DFT results

Formula, Space group, System, Theory, Remark, Result, experiment
InAlB2N4, No. 156, -, rev-vdW-DF2, -, mass per unit volume 4.936 g/cm3; mean NN distance 1.741 Å; lattice parameter a 2.907 Å; unit-cell edge length c 10.09 Å; average distance from the In site to its 3 nearest neighbors 2.025 Å, -
W3MoS4Se4, No. 25, -, PBE+D3(BJ), -, maximum distance from W to its first-shell neighbors 2.523 Å, -
ScPb2TaO6, No. 25, -2% uniaxial strain along [001], r2SCAN, -, m_e* 0.34 m_e, -
PdCoSi4, No. 166, at 10 GPa, rVV10, -, DOS within ~0.2 eV of E_F 0.189 states/eV per atom, -
In3AlP3As, Pm, -, PET-OMat-S (machine-learned potential), -, V/N 25.6 Å3/atom, -
defect chalcopyrite cadmium indium selenide, -, -, vdW-DF-cx, -, bulk modulus 36 GPa, -
La4CuAlO8, C2/m, -, PBE+U, doubtful, orientationally averaged effective hole mass (harmonic average) 1.910 m_e, -
corundum-type diindium trioxide, -, -2% biaxial strain in the (0001) plane, PBE, -, lowest Γ-point phonon frequency excluding acoustic modes (imaginary reported as negative) 119.1 cm^-1, -
natrotantite (Na2Ta4O11), -, -, HSE06, -, computed direct band gap 5.100 eV, "smallest direct gap 4.5 eV (powder, UV-vis diffuse reflectance)"
Fe4CoPt2Ni, No. 160, -, EAM (force field), without LO-TO splitting, maximum zone-center phonon frequency (no LO-TO splitting) 281 cm^-1, -
NaAuH2O2, No. 6, at 8 GPa, PBEsol, -, lattice parameter a 3.577 Å; unit cell dimension b 3.073 Å; unit-cell edge length c 5.322 Å; mass per unit volume 7.470 g/cm3; mean NN distance 1.393 Å; min. O–1NN distance 0.994 Å, -
Hf4CN2, No. 119, "-2.25% uniaxial strain along [110], other dimensions held", PBE, -, DOS within ~0.2 eV of E_F 0.551 states/eV per atom; E(ε) − E(0) 8.030 meV atom⁻¹; axial stress under uniaxial loading (tensile positive) -8.534 GPa, -
PtSTe, No. 160, -, r2SCAN+D3(BJ), -, average band velocity magnitude at E_F 3.969 10⁵ m/s, -
Ru3Ni, No. 36, -3% uniaxial strain along [001], PBEsol, -, DOS within ~0.2 eV of E_F 1.060 states/eV per atom, -
LuIn3O6, No. 8, -, PBE, -, formation enthalpy -2.03 eV per atom, -
NbRu2Al, Fm-3m, -, MACE-MPA-0 (machine-learned potential), without LO-TO splitting, maximum zone-center phonon frequency (no LO-TO splitting) 317 cm^-1, -
Y2SSe2, No. 187, +1% biaxial strain in the (0001) plane, PBEsol, -, V/N 29.5 Å3/atom, -
Ta3WHfC5, Imm2, -, PET-MAD-S 1.6 (machine-learned potential), -, lowest Γ-point phonon frequency excluding acoustic modes (imaginary reported as negative) -47.45 cm^-1, -
spinel cadmium thiochromite, -, +1% biaxial strain in the (001) plane, PBE, -, V/N 19.7 Å3/atom, unstrained CdCr2S4 (Fd-3m): volume 19.05 Å³/atom (diffraction)
rocksalt lithium hydride, -, -1% biaxial strain in the (001) plane, PBE, -, computed direct band gap 2.907 eV, -
NiAs-type PtSb, No. 194, -, r2SCAN, -, mass per unit volume 12.60 g/cm3; mean NN distance 2.772 Å; lattice parameter a 4.175 Å; unit-cell edge length c 5.531 Å; average distance from the Sb site to its 6 nearest neighbors 2.779 Å, "a = 4.12, c = 5.47 Å (diffraction)"
PbGa2O4, No. 9, -, GLLB-SC, doubtful, m_e* 0.92 m_e, -
Tl2ZnZrS4, C2/m, +3% biaxial strain in the (001) plane, PBE, -, m_e* 0.56 m_e, -
SnBiSbTe4, -, "sheet, -1.5% biaxial strain in its plane", PW91, -, CBM depth below vacuum 4.21 eV, -
HfTiSi2, Pmn21, -2.25% biaxial strain in the (001) plane, PET-OMAD-S (machine-learned potential), -, E(ε) − E(0) 16.04 meV atom⁻¹; direction-averaged in-plane stress σ_ip (positive for tension) -7.589 GPa, -
Sn3SiGe4, No. 215, -, PBE, -, V/N 27.8 Å3/atom, -
zinc aluminate (ZnAl2O4), No. 62, -, MACE-MPA-0 (machine-learned potential), -, formation enthalpy -2.63 eV per atom, "ZnAl2O4 (cubic, Fd-3m): formation enthalpy -2067 kJ/mol"
GeSb2SeTe3, -, "sheet, +3% biaxial strain in its plane", PBEsol, doubtful, E_vac − E_F 5.23 eV, -
L12 Ni3Fe, No. 221, +1% uniaxial strain along [001], LDA, -, V/N 10.3 Å3/atom, unstrained Ni3Fe (Pm-3m): volume 11.14 Å³/atom (diffraction)
WMo2, C2/m, +1% biaxial strain in the (001) plane, PET-OMAD-S (machine-learned potential), -, E(ε) − E(0) 3.783 meV atom⁻¹; direction-averaged in-plane stress σ_ip (positive for tension) 3.846 GPa, -
ScTaSb2Cl2, P2/m, at 8 GPa, LDA, -, DOS within ~0.2 eV of E_F 0.516 states/eV per atom, -
Zn2FeBiO6, No. 36, -, PBE+U, -, formation enthalpy -1.46 eV per atom, -